Crystal	Symmetry	Case	Method	Remark	Result	measured
K2PbBr4	C2/m	-	r²SCAN	-	heat of formation -1.69 eV per atom	-
Sc3PtZn2	P-3m1	-	r²SCAN	-	near-Fermi-level density of states (DOS, window half-width ≈ 0.2 eV) 0.598 states/eV per atom	-
Pd2Au2In3Sn	Pmm2	with the lattice vectors of Ni2Au2In3Sn	GGA-PBEsol	-	near-Fermi-level density of states (DOS, window half-width ≈ 0.2 eV) 0.325 states/eV per atom	-
IrCo3	Imm2	-	r²SCAN	-	near-Fermi-level density of states (DOS, window half-width ≈ 0.2 eV) 0.820 states/eV per atom; mean carrier speed at the Fermi energy 3.329 10⁵ m/s; spin polarisation near the Fermi level -41.37 %; maximum local spin moment 1.857 μ_B	-
Hg3SSe2	P3m1	+2% uniaxial strain along [0001]	r²SCAN	-	strain energy 2.110 meV per atom; axial stress under uniaxial loading (tensile positive) 1.211 GPa	-
La4GePTe2	P2/m	-	r²SCAN	-	average volume per atom 31.9 Å3/atom	-
Ge4TeF6	R3	-	Hartree-Fock	-	calculated minimum direct band gap 7.172 eV	-
Ca2Al2S5	P-3m1	-	r2SCAN+D3(BJ)	-	elastic stiffness coefficient c13 23.57 GPa; elastic stiffness coefficient c33 66.18 GPa; elastic stiffness coefficient c44 18.88 GPa; Poisson's ratio from the Hill-averaged bulk and shear moduli 0.274	-
KH2PO3S	Cm	(001)-plane biaxial strain: +3%, cell clamped out of plane	GGA-PBEsol	-	electron band mass 0.45 m₀	-
Ni2AgCuIn8	P422	-	rVV10	-	near-Fermi-level density of states (DOS, window half-width ≈ 0.4 eV) 0.447 states/eV per atom	-
ordered Tl2S0.5Se0.5	C2/m	-2.4% (010) biaxial strain	r²SCAN	-	near-Fermi-level density of states (DOS, window half-width ≈ 0.2 eV) 0.064 states/eV per atom	-
Ag2CdSnSe4	Ama2	-	SCAN+rVV10	doubtful: it includes the strain energy of another functional's geometry	total energy with respect to the I-42m-ordered phase 82.32 meV per atom	-
PtSeS	Pm	Pm configuration, 50% heteroatomic pairs	rev-vdW-DF2	-	heat of formation -0.41 eV per atom	-
Ni8Sb2P	C2/m	-	GGA-PBEsol	doubtful: it relaxed to a cell whose proportions differ from the given one's by over 8%	average volume per atom 12.3 Å3/atom	-
CaAuZn2Ga	I4mm	-	PBEsol+D3(BJ)	-	heat of formation -0.42 eV per atom	-
Li7Ag2	P-31m	-	HSE	without LO-TO splitting	highest Γ-point phonon frequency 367 1/cm	-
La3YLu2O9	P3m1	-3% (10-10) biaxial strain	r²SCAN	-	c lattice constant 17.29 Å; D_calc 7.656 g/cm3; mean nearest-neighbour (NN) spacing 2.291 Å; shortest Lu–X distance (X in the first shell) 2.147 Å; maximum first-shell Lu–neighbour separation r_max 2.260 Å; strain along the (10-10) plane normal 4.606 %	-
Ga4N2PAs	P3m1	P3m1 configuration, 30% heteroatomic pairs	PET-OMat-S (machine-learned potential)	-	energy measured from that of the P3m1 ordering with an unlike-pair fraction of 40% -9.258 meV per atom	-
MgCd6S7	R3m	(0001)-plane biaxial strain: +1.5%, cell clamped out of plane	r²SCAN	-	hole effective mass (harmonic mean over directions) 0.457 m₀; strain energy 4.096 meV per atom; average in-plane stress (tensile positive) 1.969 GPa	-
Ge3Si2C	P3m1	under uniaxial strain of -3% in the [0001] direction	r²SCAN	-	calculated energy gap 0.00 eV	-
Cu2CdSnS2Se2	P1	P1 configuration, 67% heteroatomic pairs	LDA	doubtful: it includes the strain energy of another functional's geometry	total energy with respect to the C2-ordered phase 1.766 meV per atom	-
BaNi4InO7	F-43m	collinear uudd ordering	GGA-PBEsol	-	magnetic moment 0.00 μB/atom	-
perovskite CdTiO3	Pnma	-	M06-2X	-	calculated energy gap 7.24 eV	band gap 2.8 eV (powder, diffuse reflectance)
ordered In1.5Al1.5N2As	P3m1	-	r²SCAN	-	near-Fermi-level density of states (DOS, window half-width ≈ 0.4 eV) 0.136 states/eV per atom	-
ordered Cs2Rb2Zn0.5Hg0.5Bi2	C2/m	under an applied pressure of 0.5 GPa	r2SCAN+D3(BJ)	-	average volume per atom 50.6 Å3/atom	-
LiVPtZn	F-43m	-	GGA-PBEsol	without LO-TO splitting	highest Γ-point phonon frequency 433 1/cm	-
Al3N2As	Cmc21	-	GLLB-SC	-	calculated minimum direct band gap 3.868 eV	-
Y2Ni3	Cmce	with the lattice vectors of Sc2Ni3	r²SCAN	-	θD from the mean sound velocity 321.1 K	-
ordered Mg0.4Hg0.2Zn0.4Te	I-4m2	-	GGA-PBEsol	-	heat of formation -0.50 eV per atom	-
C6H6Br2N2O	P-1	with the lattice vectors of C6H6I2N2O	r2SCAN+D3(BJ)-ATM	-	calculated energy gap 3.06 eV	-
SmFe2C2	I4/mmm	+3% (100) biaxial strain	MACE-MPA-0 (machine-learned potential)	-	average volume per atom 12.2 Å3/atom	-
TaNiCo4	F-43m	-	GGA-PBEsol	-	heat of formation -0.11 eV per atom	-